Calculated properties

crystal, space group, case, theory, result, lab value
B-Ta2O5, C2/c, -, DSH, calculated widest gap near the Fermi level 5.638 eV; calculated gap between filled and empty levels 5.638 eV, Ta2O5 (phase not stated): band gap = 4.2 eV (300 K)
InAl3P4, P-4m2, -, HSE06, calculated widest gap near the Fermi level 2.228 eV; calculated gap between filled and empty levels 2.228 eV, -
gallium aluminum selenide GaAlSe3, -, ultrathin sheet, HSE03, calculated widest gap near the Fermi level 2.522 eV; calculated gap between filled and empty levels 2.522 eV, -
magnesium beryllium selenide MgBeSe2, I-42d, "Sb at the Se position, substitution level 1/16", DD-RSH-CAM, calculated widest gap near the Fermi level 1.480 eV; calculated gap between filled and empty levels 1.210 eV; net spin moment of the cell 1 μB; largest spin moment on one atom 0.489 μB, -
alpha-CuGaO2, -, "Bi at the Ga position, 14.3% Bi substitution", vdW-DF3-opt2, calculated widest gap near the Fermi level 1.400 eV; calculated gap between filled and empty levels 1.400 eV, "undoped CuGaO2 (R-3m): band gap = 2.55 eV (powder, optical absorption)"
Mg3BN3, P63/mmc, "P substituting for N (5-fold site), 1 in 24", DD-PBE0, calculated widest gap near the Fermi level 2.407 eV; calculated gap between filled and empty levels 2.407 eV, -
CoPS, Pca21, -, DD-PBE0, calculated widest gap near the Fermi level 1.508 eV; calculated gap between filled and empty levels 1.508 eV, "CoPS (pyrite-type derivative, tetragonal): band gap = 0.4 eV (298 K)"
sodium lead manganese chloride Na2PbMnCl6, R3, "Br at the Cl position (site 1 of 2), substitution level 1/24", LDA, calculated widest gap near the Fermi level 2.202 eV; calculated gap between filled and empty levels 2.202 eV, -